First-principles data

Experiment gives unstrained YVO4 (I41/amd) a highest zone-centre phonon of 891 cm⁻¹ (powder, FT-Raman). We ran vdW-DF-cx on wakefieldite (yttrium orthovanadate) (+4.5% shear strain between [001] and [100]) (remark: without LO-TO splitting) and found that its highest phonon wavenumber at q = 0 (without LO–TO splitting) is 904 cm⁻¹.

We ran r2SCAN on NiRhAl2 [R3m] (on the lattice of NiAgAl2) (remark: without LO-TO splitting) and found that its highest phonon wavenumber at q = 0 (without LO–TO splitting) is 323 cm⁻¹.